| Compound | Symmetry | Case | Method | Volume per atom [Å³/atom] | lab value |
|---|---|---|---|---|---|
| tetragonal MgCu2 | I4/mmm | ε_[100] = +3%, uniaxial | WC | 13.7 | unstrained MgCu2 (Fd-3m): volume 14.42 Å³/atom (diffraction) |
| orthorhombic ordered Hf0.25Ti0.75N | Cmmm | ε_biax = +3% in the (100) plane | r2SCAN meta-GGA | 10.5 | - |
| orthorhombic Cu3TaSe2S2 | Cmm2 | - | PET-MAD-S 1.6 (machine-learned potential) | 21.8 | - |
| trigonal ordered GeS1.5Se0.5 | P3m1 | - | r²SCAN+D3(BJ) | 20.4 | - |
| trigonal Mn2Co5Pt3 | P3m1 | - | PET-OMat-S (machine-learned potential) | 12.6 | - |
| WCo3PtPd3 | P-4m2 | - | DFT (PBEsol) | 13.1 | - |
| WMoSi4 | P2 | +1.5% uniaxial strain along [100] | PET-OMat-S+D3(BJ) (machine-learned potential) | 13.2 | - |
| monoclinic GeSi13 | Cm | ε_biax = -4.5% in the (001) plane | MACE-MPA-0 (machine-learned potential) | 19.5 | - |
| B20 cobalt monosilicide | - | ε_biax = -4.5% in the (001) plane | DFT (PBEsol) | 10.0 | - |
| In2Ga8As5Sb5 | Cm | -2% biaxial strain in the (001) plane | PET-OMat-S (machine-learned potential) | 27.3 | - |
| fcc cobalt | - | - | DFT (PBE) | 10.9 | volume 11.13 Å³/atom (291 K, diffraction) |
| tetragonal VWO5 | I4mm | - | r2SCAN meta-GGA | 16.5 | - |